formula & symmetry & system & functional & remark & result & observed \\
\hline
ZnMg5S6 & C2/m & - & DFT (PBEsol) & - & static dielectric constant 19.5 & - \\
rock-salt zirconium mononitride & - & - & DFT (LDA) & - & formation energy -2.19 eV/atom & formation enthalpy = -87 kcal/mol, or -1.89 eV/atom (298 K) \\
InAl3P4 & Amm2 & +0.75% uniaxial strain along [100] & DFT (PBE) & - & volume 22.2 Å³/atom & - \\
L21 InCu2Y & - & - & DFT (PBE) & - & density 7.450 g/cm³; mean distance to the nearest neighbour 2.882 Å; lattice constant a 6.656 Å; mean distance from the Y site to its 8 nearest neighbours 2.882 Å & a = 6.601 Å (MnCu2Al type) \\
SnGe2S3 & P3m1 & - & DFT (r2SCAN) & doubtful: it relaxed to a cell whose proportions differ from the given one's by over 8% & calculated band gap 0.38 eV & - \\
AgAsSe2 & P3m1 & - & DFT (PBE) & - & volume 27.8 Å³/atom & AgAsSe2 (R-3m): volume = 22.54 Å³/atom (diffraction) \\
Ga2PSb & P-4m2 & +1% biaxial strain in the (001) plane & PBE+D4 & - & energy relative to the unstrained cell 1.563 meV/atom; mean in-plane stress, positive in tension 0.991 GPa & - \\
CrBa2P2O9 & P2_1/m & - & PBE+U & - & largest spin moment on one atom 2.240 μB & - \\
RbLiAu2 & P4/mmm & - & DFT (PBEsol) & doubtful & mean Fermi velocity 6.189 10⁵ m/s & - \\
PTaO4 & Cmmm & +3% uniaxial strain along [010], other dimensions held & DFT (PBE) & - & calculated band gap 0.00 eV & - \\
CrPtO2 & C2/m & - & PET-OMat-S (machine-learned potential) & doubtful & volume 11.7 Å³/atom & - \\
Ga3AlAs4 & Cm & +4.5% uniaxial strain along [001], other dimensions held & DFT (PBE) & doubtful: the gap is so narrow that the bands may be inverted & hole mass (harmonic mean over directions) 0.094 m_e & - \\
SnCdGe2O7 & C2 & -2% uniaxial strain along [100] & MACE-MPA-0 (machine-learned potential) & - & volume 13.3 Å³/atom & - \\
Ni2Co5Fe9 & P4/mmm & -3.6% uniaxial strain along [100] & MEAM (force field) & - & volume 11.6 Å³/atom & - \\
CaSe2 & I4/mmm & - & PBE+D3(BJ) & without LO-TO splitting & highest zone-center phonon frequency 249 cm-1 & - \\
SnPb4Se5 & I4/mmm & +2.4% biaxial strain in the (001) plane & GFN1-xTB (tight binding) & - & energy relative to the unstrained cell 25.59 meV/atom; mean in-plane stress, positive in tension 6.348 GPa & - \\
Ag3Sb & Pmm2 & - & DFT (LDA) & - & density of states within about 0.2 eV of the Fermi level 0.273 states/eV per atom; mean Fermi velocity 9.672 10⁵ m/s & - \\
Pb4SSeTe2 & Pmm2 & +0.8% biaxial strain in the (010) plane & DFT (PBEsol) & doubtful: the gap is so narrow that the bands may be inverted & mean electron effective mass 0.14 m_e & - \\
Sn2F3I & Cmcm & -0.5% uniaxial strain along [100] & DFT (LDA) & - & hole mass (harmonic mean over directions) 0.534 m_e; energy relative to the unstrained cell 0.133 meV/atom; uniaxial stress, positive in tension -0.406 GPa & - \\
GeCP2H5I3 & Amm2 & - & HSE06@PBE & - & calculated band gap 1.56 eV & - \\
Zn3CdS3Se & R3m & -1.5% uniaxial strain along [0001] & HSE06@PBE & - & calculated band gap 2.52 eV & - \\
Ni3Co4Mn & P-4m2 & - & DFT (PBE) & - & density of states within about 0.2 eV of the Fermi level 1.025 states/eV per atom; spin polarisation near the Fermi level -51.25 %; largest spin moment on one atom 3.009 μB & - \\
beryllium chloride (BeCl2) & Fm-3m & - & LDA (VWN) & doubtful: it includes the strain energy of another functional's geometry & energy relative to the Ibam structure 989.8 meV/atom & - \\
NiNa2O2 & I4/mmm & - & PET-OMat-S (machine-learned potential) & not the ground state & volume 14.5 Å³/atom & NiNa2O2 (Cmc21): volume = 11.84 Å³/atom (diffraction) \\
ZrHfSe4 & P-4m2 & - & GW (G0W0@PBE) & - & calculated band gap 0.75 eV & - \\
octalithium stannate (Li8SnO6) & P6_3cm & - & DFT (r2SCAN) & - & calculated smallest direct gap 3.132 eV & - \\
HfZrO4 & Cmmm & - & PW91 & doubtful: it includes the strain energy of another functional's geometry & energy relative to the Pc structure 11.84 meV/atom & - \\
Ti3HfSi4 & Pm & Pm order with 40% unlike pairs & r2SCAN+rVV10 & - & density of states within about 0.4 eV of the Fermi level 0.337 states/eV per atom & - \\
IrMgBa2O6 & Fm-3m & - & PET-OMat-S (machine-learned potential) & not the ground state & volume 13.7 Å³/atom & - \\
barium manganese fluoride (BaMnF4) & Cmc2_1 & spins alternating (001) planes & DFT (r2SCAN) & - & volume 15.8 Å³/atom & BaMnF4 (Cmc21): volume = 15.93 Å³/atom (245 K, diffraction) \\
Al2Ga3As5 & I-4m2 & - & WC & - & hole mass (harmonic mean over directions) 0.114 m_e & - \\
tetragonal PbTiO3 & P4mm & -1.2% biaxial strain in the (110) plane & hybrid DFT (HSE06) & doubtful: it includes the strain energy of another functional's geometry & energy relative to the unstrained cell -1.364 meV/atom & - \\